{"formula": "NaBaCo₂O₄", "sg": "I4̄", "xc": "r²SCAN+U", "atomic volume [Å^3/atom]": 14.2}
{"formula": "LuAgSe2", "sg": "R-3m", "xc": "r2SCAN", "atomic volume [Å^3/atom]": 29.0}
{"formula": "Ra₂SbBr", "sg": "R3̄m", "xc": "HSEsol", "atomic volume [Å^3/atom]": 44.8}
{"formula": "RbIr₄Sb₂", "sg": "Cmmm", "xc": "r²SCAN+rVV10", "atomic volume [Å^3/atom]": 22.4}
{"formula": "Li₆Mg₇Ge₂As₄", "sg": "P3m1", "xc": "r2SCAN", "atomic volume [Å^3/atom]": 19.2}
{"formula": "bismuth(III) selenide", "sg": "C2/m", "xc": "HSE06+D3", "atomic volume [Å^3/atom]": 26.6, "expt.": "Bi2Se3 (R-3m): volume 28.38 Å³/atom (diffraction)"}
{"formula": "Sr₂AlOsO₆", "sg": "Cmmm", "xc": "r2SCAN", "atomic volume [Å^3/atom]": 11.6}
{"formula": "BeCN₂", "sg": "R3m", "xc": "r²SCAN+rVV10", "atomic volume [Å^3/atom]": 8.9}
{"formula": "Be₂(SO₄)F₂", "sg": "I4̄2m", "xc": "r2SCAN", "atomic volume [Å^3/atom]": 14.8}
{"formula": "Li₅Te₂Cl", "sg": "Imm2", "xc": "HSEsol", "atomic volume [Å^3/atom]": 22.4}
{"formula": "Ta2ReRu", "sg": "Fm-3m", "xc": "r2SCAN", "atomic volume [Å^3/atom]": 15.9}
{"formula": "Li₇NdC₂", "sg": "P4/mmm", "xc": "r²SCAN+rVV10", "atomic volume [Å^3/atom]": 17.8}
{"formula": "LaMgSn", "sg": "Pnma", "case": "non-spin-polarized", "xc": "r2SCAN", "atomic volume [Å^3/atom]": 28.4}
{"formula": "Li₂Mg(CO₃)₂", "sg": "P1̄", "xc": "HSE06", "atomic volume [Å^3/atom]": 9.4}
{"formula": "Ba₂HfZrO₆", "sg": "R3̄m", "xc": "r2SCAN", "atomic volume [Å^3/atom]": 14.7}
{"formula": "Na₂Fe₃O₈", "sg": "C2/m", "xc": "r2SCAN", "atomic volume [Å^3/atom]": 11.1}
{"formula": "PbMgSiO4", "sg": "Cc", "xc": "PBE", "atomic volume [Å^3/atom]": 15.1}
{"formula": "AgF3", "sg": "C2/c", "xc": "r2SCAN", "atomic volume [Å^3/atom]": 14.4}
{"formula": "Cs₃CuO₃", "sg": "R3", "xc": "PBE", "atomic volume [Å^3/atom]": 29.1}
{"formula": "Li₄SiO₃(O₂)", "sg": "P2₁/m", "xc": "r2SCAN", "atomic volume [Å^3/atom]": 9.3}
{"formula": "CaCu5-type YNi₅", "xc": "PBE", "atomic volume [Å^3/atom]": 13.7, "expt.": "volume 13.58 Å³/atom (diffraction)"}
{"formula": "boron trioxide", "sg": "P6₃/mcm", "case": "non-spin-polarized", "xc": "r²SCAN+rVV10", "atomic volume [Å^3/atom]": 13.2, "expt.": "B2O3 (P3121): volume 9.05 Å³/atom (diffraction)"}
{"formula": "NaLi2FeAs2", "sg": "I-42d", "xc": "r2SCAN", "atomic volume [Å^3/atom]": 19.1}
{"formula": "RbFeCl4", "sg": "P21/m", "xc": "r²SCAN+U+rVV10", "atomic volume [Å^3/atom]": 28.8, "expt.": "RbFeCl4 (Pnma): volume 31.08 Å³/atom (293 K, diffraction)"}
{"formula": "LiCoFe₄O₈", "sg": "R3m", "xc": "r²SCAN+U", "atomic volume [Å^3/atom]": 10.5}
{"formula": "Ba₂MgF₆", "sg": "I4/m", "xc": "r²SCAN0", "atomic volume [Å^3/atom]": 14.9}
{"formula": "(H₃O)₂LiAlF₆", "sg": "P3̄m1", "xc": "r²SCAN+rVV10", "atomic volume [Å^3/atom]": 11.9}
{"formula": "(HNO₃)₂(Cl₂)", "sg": "P2₁/c", "xc": "r²SCAN+D4", "atomic volume [Å^3/atom]": 14.2}
{"formula": "GdRhPd5Bi", "sg": "P4/mmm", "xc": "r2SCAN", "atomic volume [Å^3/atom]": 17.1}
{"formula": "K₂Cu₂ThS₄", "sg": "C2/m", "xc": "r2SCAN", "atomic volume [Å^3/atom]": 23.2}
{"formula": "AgCrO₄", "sg": "C2/c", "xc": "r²SCAN+U", "atomic volume [Å^3/atom]": 16.2}
{"formula": "MnPb₈O", "sg": "C2/m", "xc": "r2SCAN", "atomic volume [Å^3/atom]": 27.5}